Calculated properties

ordered MgAs1.75P0.25 (P1); vdW-DF-cx (remark: doubtful: it includes the strain energy of another functional's geometry); ΔH_mix relative to MgP2 (Pna21) and MgAs2 (Pna21): 8.706 meV atom⁻¹
SnGe5S4Se8, two-dimensional structure; r2SCAN+D3(BJ); conduction band minimum below the vacuum level: 5.58 eV
Ni3In4 (C2/m), (001) surface, 14.7 Å film; r2SCAN; computed band gap: 0.00 eV
LaYNiCu (Amm2); LDA (remark: doubtful: it includes the strain energy of another functional's geometry); formation energy from the elements: -0.21 eV atom⁻¹
ordered Cd0.125Hg0.5Zn0.375Te (Cmm2), neutral mercury interstitial (Hg(i)), 32-atom cell; LDA (remark: doubtful); total magnetic moment per cell: 0.000 μB
TiRh2Al (I4/mmm); r2SCAN+rVV10; average volume per atom: 13.9 Å^3/atom
In2S3 (indium(III) sulfide) (Pbam), selenium dopant on a sulfur site (Se(S)) (site 2 of 3), 1 in 24; HSE06+D3(BJ) (remark: doubtful: it includes the strain energy of another functional's geometry); energy of substitution: 0.27 eV
U3O8 (triuranium octaoxide) (Cmmm); r2SCAN; average volume per atom: 15.3 Å^3/atom; vs experimental value: U3O8 (C222): volume = 15.08 Å³/atom (diffraction)
UPTe (I4/mmm); HISS; computed band gap: 0.00 eV
GeSe (germanium selenide) (Imm2), (100) surface, 11.3 Å film; HSE06; conduction band minimum below the vacuum level: 4.07 eV; vs experimental value: GeSe (Pnma): electron affinity = 4.27 eV (ionisation energy less the band gap)
HfSeTe (C2/m); r2SCAN+D3(BJ); a-axis length: 14.50 angstrom; unit-cell parameter b: 3.871 angstrom; c-axis lattice parameter: 6.680 angstrom; density: 7.535 g cm⁻³; nearest-neighbor distance averaged over all atoms: 2.736 angstrom; β (conventional cell): 115.2 deg
MgZn2F6 (P-31m), (10-10) surface, 13.3 Å film; PBEsol; conduction band minimum below the vacuum level: 3.42 eV
orthorhombic ReWNb2Se8 (Pmm2), neutral rhenium on the selenium site (site 4 of 4), 24-site supercell, all Δμ = 0 relative to the elemental phases; r2SCAN (remark: doubtful: it includes the strain energy of another functional's geometry); formation enthalpy: 4.49 eV
Zr3Cr2N5 (C2/m), neutral vacancy on the zirconium sublattice (V(Zr)) (site 1 of 2), 30-atom cell, from the pure elements; SOGGA (remark: doubtful: it includes the strain energy of another functional's geometry); formation enthalpy: 3.39 eV
Hf6NbC7 (R-3m), neutral carbon interstitial (C(i)), 42-atom cell; PBEsol; electronic density of states near the Fermi level (within about 0.4 eV): 0.210 states/eV per atom
ordered Cd0.5Zn0.5S0.75Se0.25 (P3m1); HSE06@PBE; computed band gap: 2.15 eV
ScCo2In (P4/mmm), neutral vacancy on the indium sublattice (V(In)), 32-atom cell, from the pure elements; r2SCAN; formation enthalpy: 3.56 eV
La2IrRhB2N2(001) surface (P-4m2), 22.5 Å film; HSE06 (remark: doubtful: it includes the strain energy of another functional's geometry); E_surf: 0.98 J/m²
HgP2 (P43212), (001) surface, 4.9 Å film; r2SCAN; conduction band minimum below the vacuum level: 3.53 eV
Ir8Rh2Co(001) surface (C2/m), 11.6 Å film; r2SCAN; nearest-neighbor distance averaged over all atoms: 2.612 angstrom; film thickness (nucleus to nucleus): 10.70 angstrom; smallest interatomic separation: 2.517 angstrom
Sc3Zn4SnSi (P-6); MACE-MPA-0 (machine-learned potential); bulk modulus B: 82 GPa
CaScCu2Ga2(11-20) surface (P-3m1), 8.6 Å film; TASK; electronic density of states near the Fermi level (within about 0.2 eV): 0.559 states/eV per atom
Hf2ZrS4Se2 (Cm); PET-OMat-S+D3(BJ) (machine-learned potential); frequency of the lowest Γ-point optical mode (negative values denote imaginary frequencies): 54.93 cm-1
NbSe5 (Cmcm), two-dimensional structure, 3 layers; r2SCAN (remark: doubtful); E_vac − E_F: 4.37 eV